Cu₂MnSiSSe₃ (space group Cm) by PBEsol+U → cell volume per atom 20.6 A^3/atom
PdIn (space group Cmcm) by PET-MAD-S 1.6 (machine-learned potential) → cell volume per atom 20.2 A^3/atom
Bi2Se3 (space group P31c) by r2SCAN → cell volume per atom 30.8 A^3/atom; vs measured: Bi2Se3 (R-3m): volume = 28.38 Å³/atom (diffraction)
Pt₃Ni₄ (space group Immm), spins alternating (010) planes by PBEsol → cell volume per atom 12.5 A^3/atom
CaLaCu₂Pb₂ (space group P3̄m1) by HISS → cell volume per atom 24.9 A^3/atom
Ti₃V₂N₄ (space group C2/m) by GFN1-xTB (tight binding) → cell volume per atom 9.0 A^3/atom
RbAs₄N₃O₆ (space group P6/mmm) by rev-vdW-DF2 → cell volume per atom 16.7 A^3/atom
NaCdI₃ (space group R3̄), +1% biaxial strain in the (0001) plane by HSE06 → cell volume per atom 37.6 A^3/atom
AlSCl (space group R3m) by rev-vdW-DF2 → cell volume per atom 23.1 A^3/atom
HgMg5Se4Te2 (space group P3m1) by PET-OMat-S (machine-learned potential) → cell volume per atom 29.9 A^3/atom
Hg2Zn3Se2STe2 (space group P1), Cm order with 54% unlike pairs by Stillinger-Weber (force field) → cell volume per atom 26.3 A^3/atom
CdIrF6 (space group R-3) by r2SCAN+D3(BJ) → cell volume per atom 13.6 A^3/atom
PbMgSe₂ (space group Pmc2₁) by HSE06 → cell volume per atom 31.7 A^3/atom
Cr₅B₃ (space group I4/mcm) by PBEsol → cell volume per atom 8.9 A^3/atom; vs measured: volume = 9.91 Å³/atom (diffraction)
Te₃MoO₁₂ (space group Pmmm) by MACE-MPA-0 (machine-learned potential) → cell volume per atom 14.1 A^3/atom
ScPb₂TaO₆ (space group P2₁/c), at 6 GPa by r2SCAN → cell volume per atom 13.0 A^3/atom
YGaCl₆ (space group Fm3̄m) by HSE06 → cell volume per atom 31.0 A^3/atom
AgAlS₂ (space group Ama2) by B1WC → cell volume per atom 20.8 A^3/atom; vs measured: AgAlS2 (P3m1): volume = 18.14 Å³/atom (diffraction)
Cs2PtI6 (space group Fm-3m), +0.75% biaxial strain in the (111) plane by optB88-vdW → cell volume per atom 39.8 A^3/atom; vs measured: unstrained Cs2PtI6 (Fm-3m): volume = 38.59 Å³/atom (diffraction)
NbIrCoCu (space group F4̄3m) by vdW-DF-cx → cell volume per atom 13.4 A^3/atom
CoPd2IrGe8 (space group C2), at 6 GPa by PET-OMAD-S (machine-learned potential) → cell volume per atom 15.4 A^3/atom
N (space group P2₁), at 1 GPa by LDA → cell volume per atom 15.2 A^3/atom
PbHg₂Se₂Te (space group P3m1) by LDA → cell volume per atom 25.1 A^3/atom
CsRb₃Zn₂Sn₂ (space group Pm) by PET-OMAD-S (machine-learned potential) → cell volume per atom 39.2 A^3/atom
Pb₃SnS₄ (space group P4/mmm), Pm-3m order by r2SCAN → cell volume per atom 26.2 A^3/atom
La₂CoFeSi₄ (space group Amm2) by N12 → cell volume per atom 17.0 A^3/atom
Na₆AsPS₈ (space group Pm) by SG4 → cell volume per atom 26.5 A^3/atom
NbCr3Al2C2 (space group P3m1), -3% biaxial strain in the (0001) plane by PBEsol → cell volume per atom 11.2 A^3/atom
Fe₂CoMn₃ (space group P2/m), at 8 GPa by PET-OMat-S (machine-learned potential) → cell volume per atom 10.2 A^3/atom
K₄TlInCl₆ (space group C2/m), +1.5% biaxial strain in the (010) plane by r2SCAN → cell volume per atom 32.3 A^3/atom
CsB₃S₅ (space group P1), +3% uniaxial strain along [100] by HSE06 → cell volume per atom 24.4 A^3/atom
C₁₄H₄Br₁₀ (space group P1̄), at 2 GPa by HSE06+D3 → cell volume per atom 16.1 A^3/atom; vs measured: C14H4Br10 (P-1) at ambient pressure: volume = 17.65 Å³/atom (273 K, diffraction)